First-principles data

Compound & Symmetry & Case & measured & Method & Remark & Result \\
\hline
C₂HfSi & P3m1 & - & - & DFT (PBE) & - & calculated smallest direct gap 1.220 eV \\
low quartz (silica) & - & - & formation enthalpy -910.94 kJ/mol, or -3.1471 eV/atom (alpha, 298 K) & r2SCAN+D3(BJ) & doubtful: it includes the strain energy of another functional's geometry & formation energy -3.07 eV/atom \\
Ge2Si & P3m1 & - & - & DFT (PBEsol) & without LO-TO splitting & highest zone-center phonon frequency 402 cm-1 \\
CsF₆RbSn & P3m1 & - & - & SevenNet-l3i5 (machine-learned potential) & - & formation energy -2.80 eV/atom \\
KLuS2 & R-3m & at 0.5 GPa & - & DFT (PBE) & - & change in volume -1.068 % \\
AgMn₃N & P-4m2 & under biaxial strain of +2% in the (001) plane & - & r2SCAN meta-GGA & - & net magnetic moment 0.00 μB/atom \\
N₈Si₃Zr₃ & Imm2 & - & - & MACE-MPA-0 (machine-learned potential) & - & lowest optical phonon at the zone centre (negative if imaginary) 77.71 cm⁻¹ \\
manganese(II) chloride (MnCl₂) & C2/m & - & - & LDA+U & - & largest spin moment on one atom 4.569 μB \\
CaGe₄HfRu₄ & C2/m & - & - & DFT (PBE) & - & density of states within about 0.2 eV of the Fermi level 0.532 states/eV per atom \\
Al₃As₄In & Pm & - & - & DFT (PBEsol) & - & volume 24.1 Å³/atom \\
L12 AuCu₃ & - & - & volume 13.08 Å³/atom (diffraction) & EAM (force field) & - & volume 13.2 Å³/atom \\
FPTa & P3m1 & +2% axial strain in the [1-100] direction & - & PBE+D3(BJ) & - & density of states within about 0.2 eV of the Fermi level 0.666 states/eV per atom; mean Fermi velocity 3.654 10⁵ m/s; energy relative to the unstrained cell 2.799 meV/atom; uniaxial stress, positive in tension 2.703 GPa \\
SeSn₃Te₂ & P-3m1 & - & - & DFT (PBEsol) & without LO-TO splitting & highest zone-center phonon frequency 142 cm-1 \\
orthorhombic NiGe & Pnma & - & - & PET-OMat-S (machine-learned potential) & - & lowest optical phonon at the zone centre (negative if imaginary) 99.56 cm⁻¹ \\
CaZnO2 & P3m1 & - & - & r2SCAN+rVV10 & - & lowest optical phonon at the zone centre (negative if imaginary) 106.3 cm⁻¹ \\
Co₁₂Nb₃Ta & Pmm2 & -3.6% axial strain in the [010] direction & - & DFT (PBEsol) & - & calculated band gap 0.00 eV \\
FeMnPd & I4mm & shear strain of +2.4% between the [001] and [100] directions & - & DFT (PBE) & - & mean distance to the nearest neighbour 2.560 Å; shortest distance from Pd to its first shell of neighbours 2.647 Å; longest distance from Pd to its first shell of neighbours 2.734 Å \\
Ba₂O₆SnZr & P4/mmm & - & - & r2SCAN meta-GGA & doubtful & hole mass (harmonic mean over directions) 1.259 m_e \\
layered LiCoO2 & R-3m & - & - & HSE06 hybrid DFT & - & calculated band gap 4.19 eV \\
ZrCuAl2 & P4/nmm & - & - & DFT (PBEsol) & - & density of states within about 0.2 eV of the Fermi level 0.416 states/eV per atom; shear modulus (Hill average) 63.39 GPa; Young's modulus (Hill average) 159.3 GPa; elastic constant C11 192.4 GPa; elastic constant C12 74.26 GPa; elastic constant C13 72.60 GPa \\
GeF4 & I4/mmm & - & GeF4 (I-43m): density 3.148 g/cm³ (solid) & PBE+D3(BJ) & - & density 3.891 g/cm³; mean distance to the nearest neighbour 1.797 Å; lattice constant a 3.837 Å; lattice constant c 8.617 Å; mean distance from the Ge site to its 6 nearest neighbours 1.851 Å \\
Cs₄F₁₂Fe₃Hg & R-3m & - & - & PBE+U & - & net magnetic moment 0.60 μB/atom \\
BiSbTl₂ & P4/mmm & +2% axial strain in the [001] direction & - & PET-OMAD-S (machine-learned potential) & - & volume 29.2 Å³/atom \\
AlInN₂ & P-4m2 & - & Al0.5In0.5N (alloy, wurtzite, P63mc): optical gap 2.56 eV (film, sputtered on sapphire, degenerate n-type 10^20-10^21 cm-3, Burstein-Moss shifted) & HSE06@PBE & - & calculated smallest direct gap 2.068 eV \\
AlN₃Sc₂ & Immm & shear strain of +2.25% between the [001] and [100] directions & - & DFT (PBEsol) & without LO-TO splitting & highest zone-center phonon frequency 631 cm-1 \\
lutetium stannate (Lu₂Sn₂O₇) & Fd-3m & - & - & DFT (PBEsol) & - & volume 12.4 Å³/atom \\
WMoO4 & Cm & - & - & DFT-LDA & doubtful & mean electron effective mass 0.64 m_e \\
V₄Zn₅ & I4/mmm & under biaxial strain of +1.6% in the (001) plane & - & DFT (PBEsol) & - & calculated band gap 0.00 eV \\
O₆SW & - & two-dimensional (2D) nanosheet & - & SevenNet-0 (machine-learned potential) & - & lowest optical phonon at the zone centre (negative if imaginary) -483.3 cm⁻¹ \\
Hf₃O₈Si & Immm & +0.8% axial strain in the [010] direction & - & DFT (PBEsol) & - & lattice constant a 6.157 Å; lattice constant b 6.604 Å; lattice constant c 6.617 Å; density 8.537 g/cm³; mean distance to the nearest neighbour 1.909 Å; shortest distance from Si to its first shell of neighbours 1.811 Å \\
Ti3Mo3Al4 & Amm2 & +1.12% shear strain between [001] and [100] & - & r2SCAN meta-GGA & - & density of states within about 0.2 eV of the Fermi level 0.368 states/eV per atom \\
rutile titanium dioxide & - & under biaxial strain of -1.5% in the (001) plane & unstrained TiO2 (rutile, P42/mnm): highest zone-centre phonon 24.78 THz (B2g mode, Raman scattering) & DFT (PBE) & without LO-TO splitting & highest zone-center phonon frequency 796 cm-1 \\